Computed values

## orthorhombic RbCu2VS4 (#40)
M08-HX results
computed width of the largest electronic gap close to EF: 4.765 eV
computed energy separation between the highest filled and lowest empty states: 4.765 eV
experiment: band gap 1.45 eV (optical measurement)

## orthorhombic MgGeN2 (Pna21), Ag substituting for Mg, 1 in 8
HSEsol results
computed width of the largest electronic gap close to EF: 2.248 eV
computed energy separation between the highest filled and lowest empty states: 0.892 eV
net spin magnetisation per cell: 1 μB
maximum spin magnetic moment on a single atom: 0.306 μB
experiment: MgGeN2 (Pna21): band gap 4.28 eV (film, optical transmittance)

## Ba2ZnBi2 (C2/c)
HSE06 hybrid DFT results
computed width of the largest electronic gap close to EF: 0.585 eV
computed energy separation between the highest filled and lowest empty states: 0.585 eV

## LiNbO3-type ZnPbO3
B1WC results
computed width of the largest electronic gap close to EF: 1.002 eV
computed energy separation between the highest filled and lowest empty states: 1.002 eV

## BaNiO3 (P63mc), Na substituting for Ni, 1 in 6
HSE06 hybrid DFT results
computed width of the largest electronic gap close to EF: 1.723 eV
computed energy separation between the highest filled and lowest empty states: 0.270 eV
net spin magnetisation per cell: 3 μB
maximum spin magnetic moment on a single atom: 0.420 μB

## monoclinic Sn3Ge5Se5Te3 (#6)
HSEsol results
computed width of the largest electronic gap close to EF: 0.930 eV
computed energy separation between the highest filled and lowest empty states: 0.930 eV

## trigonal SrRu2O6 (#162), Cl_O center, 1 in 18
PBE0 results
remark: doubtful
computed width of the largest electronic gap close to EF: 1.757 eV
computed energy separation between the highest filled and lowest empty states: 1.757 eV
experiment: undoped SrRu2O6 (P-31m): band gap 0.4 eV (single crystal, 10 K, Ru L3 RIXS)

## monoclinic PbAl2TiO6 (#15), neutral H_i center, 40-atom cell
DFT-LDA results
computed width of the largest electronic gap close to EF: 2.987 eV
computed energy separation between the highest filled and lowest empty states: 0.150 eV

## tetragonal BeCN2 (#122), As_N center, 1 in 24
r2SCAN meta-GGA results
remark: doubtful: the cell isn't fully relaxed
computed width of the largest electronic gap close to EF: 3.218 eV
computed energy separation between the highest filled and lowest empty states: 3.218 eV

## elpasolite K2LiAlH6
HSE06 hybrid DFT results
computed width of the largest electronic gap close to EF: 3.528 eV
computed energy separation between the highest filled and lowest empty states: 3.528 eV

## monoclinic BaBiO3 (#12), W_Bi center (site 2 of 2), 1 in 6
PBEsol+U results
computed width of the largest electronic gap close to EF: 0.461 eV

## tetragonal SrGaAlS4 (#125), Hg_Al center, 1 in 4
TM results
computed width of the largest electronic gap close to EF: 2.417 eV
computed energy separation between the highest filled and lowest empty states: 0.000 eV

## orthorhombic Rb4HCl3 (#65), S_Cl center (site 1 of 2), 1 in 12
HSE06 hybrid DFT results
computed width of the largest electronic gap close to EF: 3.425 eV
computed energy separation between the highest filled and lowest empty states: 1.188 eV
net spin magnetisation per cell: 1 μB
maximum spin magnetic moment on a single atom: 0.502 μB

## tetragonal Zn2TiO4 (#95)
DD-RSH-CAM results
computed width of the largest electronic gap close to EF: 5.763 eV
computed energy separation between the highest filled and lowest empty states: 5.763 eV
experiment: Zn2TiO4 (cubic inverse spinel, Fd-3m): optical gap 3.56 eV (direct Tauc plot, phase assigned within multiphase powder, diffuse reflectance Tauc plot)

## triclinic Mg2Cd2HgS5 (#1), Au_Mg center (site 2 of 2), 1 in 6
HSE06 hybrid DFT results
computed width of the largest electronic gap close to EF: 1.572 eV
computed energy separation between the highest filled and lowest empty states: 0.000 eV

## tetragonal Rb2TeBr4I2 (#87), Cl_Br center, 1 in 20
revM06 results
computed width of the largest electronic gap close to EF: 4.192 eV
computed energy separation between the highest filled and lowest empty states: 4.192 eV

## Te2Br (Pnma)
r2SCAN+D3(BJ) results
computed width of the largest electronic gap close to EF: 0.499 eV
computed energy separation between the highest filled and lowest empty states: 0.499 eV
experiment: Te2Br (phase not stated): band gap 0.6 eV (single crystal, electrical conductivity vs temperature)

## monoclinic Cd2SnBr6 (#12), neutral Sn_Cd center, 36-atom cell
r2SCAN meta-GGA results
computed width of the largest electronic gap close to EF: 2.661 eV
computed energy separation between the highest filled and lowest empty states: 2.661 eV

## GaS (R-3m), W substituting for Ga, 1 in 14
rVV10 results
remark: doubtful
computed width of the largest electronic gap close to EF: 0.366 eV
experiment: GaS (3-layer polytype, R-3m): band gap 2.55 eV (film, room-temperature photoluminescence)

## ScInGe2O7 (C2), Y substituting for Sc, 1 in 4
r2SCAN meta-GGA results
computed width of the largest electronic gap close to EF: 3.643 eV
computed energy separation between the highest filled and lowest empty states: 3.643 eV

## Rb2MoO4 (C2/m)
r2SCAN meta-GGA results
computed width of the largest electronic gap close to EF: 4.851 eV
computed energy separation between the highest filled and lowest empty states: 4.851 eV

## Ca2MnI6, Ag_Mn center in a sheet, 1 in 4
HSE06 hybrid DFT results
remark: doubtful: the cell's symmetry or starting geometry may have kept it from a lower structure
computed width of the largest electronic gap close to EF: 3.678 eV
computed energy separation between the highest filled and lowest empty states: 0.288 eV

## LuVO4 (C2/c), Re substituting for Lu, 1 in 4
DFT (PBEsol) results
remark: doubtful
computed width of the largest electronic gap close to EF: 1.825 eV
experiment: undoped LuVO4 (I41/amd): band gap 3.76 eV (optical absorption)

## triclinic TiAgF6 (#2), neutral O_i center, 32-atom cell
r2SCAN meta-GGA results
computed width of the largest electronic gap close to EF: 2.032 eV
computed energy separation between the highest filled and lowest empty states: 0.555 eV

## monoclinic Ga4Al3P2As5 (#8), neutral As_Ga center (site 4 of 4), 42-atom cell
HSE06 hybrid DFT results
computed width of the largest electronic gap close to EF: 0.889 eV
computed energy separation between the highest filled and lowest empty states: 0.889 eV

## trigonal RbMgIrCl6 (#149), neutral Rb_i center, 27-atom cell
r2SCAN+D3(BJ)-ATM results
computed width of the largest electronic gap close to EF: 2.072 eV
computed energy separation between the highest filled and lowest empty states: 0.000 eV

## tetragonal K4H3F (#139), neutral V_F center, 32-atom cell
RS-DDH results
computed width of the largest electronic gap close to EF: 3.046 eV
computed energy separation between the highest filled and lowest empty states: 2.580 eV
net spin magnetisation per cell: 1 μB
maximum spin magnetic moment on a single atom: 0.014 μB

## K2HgSiTe4 (I-42m), Au substituting for Hg, 1 in 4
rev-vdW-DF2 results
computed width of the largest electronic gap close to EF: 0.461 eV
computed energy separation between the highest filled and lowest empty states: 0.000 eV

## trigonal Ba3TiSn2O9 (#164), Lu_Ba center (site 1 of 2), 1 in 6
rMS-RPBEl results
computed width of the largest electronic gap close to EF: 2.706 eV
computed energy separation between the highest filled and lowest empty states: 0.000 eV

## monoclinic W2Mo2Se5Te3 (#6), neutral V_Se center (site 1 of 5), 24-atom cell
HSE06 hybrid DFT results
computed width of the largest electronic gap close to EF: 0.906 eV
computed energy separation between the highest filled and lowest empty states: 0.906 eV

## rhombohedral CsClF6 (#166), Br_Cl center, 1 in 4
DFT (PBEsol) results
computed width of the largest electronic gap close to EF: 3.335 eV
computed energy separation between the highest filled and lowest empty states: 3.335 eV

## tetragonal Cu2HgSnTe4 (#121)
HSE06 hybrid DFT results
computed width of the largest electronic gap close to EF: 0.379 eV
computed energy separation between the highest filled and lowest empty states: 0.379 eV